{"compound": "NaCl-type scandium monoantimonide", "method": "r2SCAN+rVV10", "bulk modulus K [GPa]": 73, "experiment": "bulk modulus 58 GPa (powder, synchrotron X-ray diffraction under pressure)"}
{"compound": "AgFeLa2C", "space_group": "P4/mmm", "method": "DFT-r2SCAN", "bulk modulus K [GPa]": 79}
{"compound": "SrNiPdAl5", "space_group": "Imm2", "method": "DFT-r2SCAN", "bulk modulus K [GPa]": 83}
{"compound": "Ga5CuPtBa", "space_group": "Imm2", "method": "DFT-r2SCAN", "bulk modulus K [GPa]": 70}
{"compound": "RuCr3V4", "space_group": "Pmmm", "method": "DFT-r2SCAN", "bulk modulus K [GPa]": 158}
{"compound": "AuBa2O4", "space_group": "I4/mmm", "method": "DFT-r2SCAN", "bulk modulus K [GPa]": 108}
{"compound": "AlPd2La2", "space_group": "Immm", "method": "DFT-r2SCAN", "bulk modulus K [GPa]": 82}
{"compound": "SnPd7P2", "space_group": "I4/mmm", "method": "DFT-r2SCAN", "bulk modulus K [GPa]": 169}
{"compound": "NiPt(CN)6 (nickel(II) hexacyanoplatinate(IV))", "space_group": "Fm-3m", "method": "DFT-r2SCAN", "bulk modulus K [GPa]": 63}
{"compound": "AgCuMg6", "space_group": "I4/mmm", "method": "DFT-r2SCAN", "bulk modulus K [GPa]": 49}
{"compound": "NbTi3Sr4O12", "space_group": "Im-3m", "method": "r2SCAN+U", "bulk modulus K [GPa]": 187}
{"compound": "Zn4Ho8Ba5O21", "space_group": "I4/m", "method": "DFT-r2SCAN", "bulk modulus K [GPa]": 136}
{"compound": "Zn3MoHf4", "space_group": "P4/mmm", "method": "DFT-r2SCAN", "bulk modulus K [GPa]": 129}
{"compound": "CoScC", "space_group": "P4_2/mmc", "method": "DFT-r2SCAN", "bulk modulus K [GPa]": 152}
{"compound": "NaCoInF6", "space_group": "P-31c", "method": "r2SCAN+U", "bulk modulus K [GPa]": 45}
{"compound": "Mg2TiRh4Ga", "space_group": "P4/mmm", "method": "DFT-r2SCAN", "bulk modulus K [GPa]": 176}
{"compound": "Mn3N", "space_group": "P6_322", "method": "DFT-r2SCAN", "bulk modulus K [GPa]": 92}
{"compound": "Al8Fe4Eu", "space_group": "I4/mmm", "method": "DFT-r2SCAN", "bulk modulus K [GPa]": 104}
{"compound": "Mn12Sm2P7", "space_group": "P-6", "method": "DFT-r2SCAN", "bulk modulus K [GPa]": 89}
{"compound": "Al2Rh4MnCr", "space_group": "P4/mmm", "method": "DFT-r2SCAN", "bulk modulus K [GPa]": 202}
{"compound": "LaZrAsO", "space_group": "P4/nmm", "method": "DFT-r2SCAN", "bulk modulus K [GPa]": 79}
{"compound": "GaZn3Rh4", "space_group": "P4/mmm", "method": "DFT-r2SCAN", "bulk modulus K [GPa]": 202}
{"compound": "AlAg3Sr2", "space_group": "Cm", "method": "DFT-r2SCAN", "bulk modulus K [GPa]": 45}
{"compound": "Zn4Cu3Ru", "space_group": "P4/mmm", "method": "DFT-r2SCAN", "bulk modulus K [GPa]": 150}